DFT results

wurtzite ZnS [P6₃mc], neutral Zn self-interstitial (Znᵢ), 36-atom cell, S-rich by optB88-vdW (remark: doubtful: it includes the strain energy of another functional's geometry) → ΔE_f 5.3 eV
Sn₃Zr₂S₃Se₇ [P1], neutral vacancy on the Se sublattice (V_Se) (site 4 of 7), 30-atom cell, from the pure elements by r²SCAN+rVV10+SOC (remark: doubtful: it includes the strain energy of another functional's geometry) → ΔE_f 1.3 eV
K2LiScCl6 [I4/m] by RS-DDH → theoretical largest E_g near the Fermi energy 7.077 eV, theoretical energy gap between occupied and unoccupied states 7.077 eV
PdIr2Si2 [C2/m] by BEEF-vdW → theoretical band gap E_g 0.0 eV
PbS₂ [Pa-3] by DFT-PBEsol → mean atomic volume 27 A^3/atom
In8P4As3Sb [P3m1], neutral In-on-As antisite (site 1 of 3), 48-atom cell by DFT (LDA) → theoretical energy gap between occupied and unoccupied states 0.000 eV
RbO₂ [C2/c] by r²SCAN+D3(BJ) → mean atomic volume 18 A^3/atom; vs measured: RbO2 (I4/mmm): volume 21.23 Å³/atom (diffraction)
Sn₃V₂S₁₀ [C2/m], freestanding sheet, 1 layer by HSE06+D3(BJ) (remark: doubtful: the cells may be in different spin or electronic states, so their differences needn't come from the stated change) → max. atomic spin moment m_s 1.163 Bohr magnetons
BiWSc₂O₈ [Cmmm], neutral Bi antisite on the Sc site (Bi_Sc), 24-atom cell by optB88-vdW → D(E) averaged from about 0.4 eV below to about 0.4 eV above E_F 0.072 states/eV per atom
IrMn₂N [P-6m2], Fe replacing Mn (Fe_Mn), 1 in 18 by SevenNet-l3i5 (machine-learned potential) → ΔE_sub 0.0 eV
Ga₆Pu [P4/nbm], Pb replacing Ga (Pb_Ga) (5-fold site), 1 in 24 by DFT (LDA) (remark: not the ground state; doubtful: it includes the strain energy of another functional's geometry) → ΔE_sub 1.0 eV
Mg2SiGeO6 [C2/m] by rigid-ion Morse (force field) → transverse sound velocity v_t of the polycrystalline aggregate 3.998 km/s, Debye characteristic temperature from elastic data 641.5 K